Calculated properties

Within GGA-PBEsol, a BeZn3Se4(100) slab (I-42m) (8.3 Å film) is found to have an EA of 4.9 eV.

Within r²SCAN, Ba3Sr3BiSb2Cl3 (Cm) is found to have a v_t (polycrystal) of 1.450 km s⁻¹ and a Debye temperature from elastic wave velocities of 143.6 K.

Within HSE06, the (110) surface of cotunnite (PbCl2) (Pnma) (7.2 Å film) is found to have a computed smallest valence-to-conduction band gap at the same k-point of 4.457 eV. When PbCl2 (Pnma) is measured, the band gap is 4.86 eV (probably a direct gap, at an unstated temperature, from optical spectra, on microcrystals embedded in NaCl).

Within r²SCAN, a TiAl2(010) slab (Pmmn) (9.4 Å film) is found to have a near-Fermi-level density of states (DOS, window half-width ≈ 0.2 eV) of 0.752 states/eV per atom.

CuInSe2 (P-4m2) was studied in B3LYP, where its computed electronic band gap equals 1.0 eV. As measured, CuInSe2 (chalcopyrite, I-42d) has a band gap of 1.02 eV (300 K).

Within SOGGA11, B-site C in W2NiB2 (Immm) (1 in 14) is found to have a near-Fermi-level density of states (DOS, window half-width ≈ 0.4 eV) of 0.324 states/eV per atom.

Zr6N6Te2S (P-31m) was studied in GGA-PBEsol, where its formation energy from the elements equals -1.6 eV atom⁻¹.

a CeRuSi3(100) slab (I4mm) (4.1 Å film) was studied in HSE06, where its WF equals 4.2 eV.